{"formula": "FeCr2BiO6", "sg": "R3", "xc": "PBE+U", "net magnetic moment μ [μB/atom]": 0.10}
{"formula": "NiLi3Rb2O4", "sg": "Ibam", "xc": "r2SCAN", "net magnetic moment μ [μB/atom]": 0.00}
{"formula": "SiO2", "sg": "P6222", "case": "-1.2% isotropic strain within the (0001) plane", "measured": "unstrained SiO2 (P6222): volume 13.23 Å³/atom (diffraction)", "xc": "non-SCC DFTB (tight binding)", "volume [Å³/atom]": 12.9}
{"formula": "AlRhLi2", "sg": "F-43m", "xc": "PBEsol", "density of states N(E) averaged over approximately E_F ± 0.2 eV [states/eV per atom]": 0.328, "average Fermi velocity [10⁵ m/s]": 7.895}
{"formula": "Al3PdLa", "sg": "I4mm", "xc": "PET-MAD-S 1.6 (machine-learned potential)", "volume [Å³/atom]": 20.4}
{"formula": "InAl3Sb4", "sg": "Pmm2", "case": "-1.5% biaxial strain in the (100) plane", "xc": "PBE", "frequency of the lowest Γ-point optical mode (negative values denote imaginary frequencies) [cm-1]": 44.44}
{"formula": "Ni2SiGe", "sg": "Pmc21", "case": "-2.25% [010] uniaxial strain", "xc": "PBE", "lattice constant a [Å]": 3.486, "lattice parameter b [Å]": 5.599, "lattice parameter c [Å]": 5.268, "volumetric mass density [g/cm³]": 7.044, "average nearest-neighbor distance [Å]": 2.314, "smallest first-neighbour distance of germanium [Å]": 2.341}
{"formula": "AlGe2TaO6", "sg": "Fm-3m", "case": "on the lattice of ScGe2TaO6", "xc": "PBEsol", "average nearest-neighbor distance [Å]": 2.143, "average distance from the Al site to its 6 nearest neighbors [Å]": 1.968}